Computed values

compound, space group, system, theory, cell volume per atom [Å³/atom], measured
ordered In0.5Al0.5N, R3m, +1.5% biaxial strain in the (0001) plane, PBEsol, 13.2, -
MgHf2B6, R-3m, -, PBEsol, 9.7, -
rock-salt SrO, Fm-3m, +1% biaxial strain in the (111) plane, rigid-ion Morse (force field), 17.2, "unstrained SrO (Fm-3m): volume 17.19 Å³/atom (298 K, diffraction)"
rock-salt zirconium nitride, Fm-3m, at 2.5 GPa, optB88-vdW, 12.0, ZrN (Fm-3m) at ambient pressure: volume 11.99 Å³/atom (diffraction)
NaCl-type yttrium monosulfide, -, -, PBEsol, 20.3, volume 20.65 Å³/atom (diffraction)
gallium phosphide (GaP), -, -, LDA, 19.9, volume 20.24 Å³/atom (diffraction)
hexagonal rhenium diboride, -, at 4 GPa, r2SCAN, 9.0, ReB2 (P63/mmc) at ambient pressure: volume 9.08 Å³/atom (diffraction)
Mo3Ti, P4/mmm, -, PET-OMat-S (machine-learned potential), 15.7, -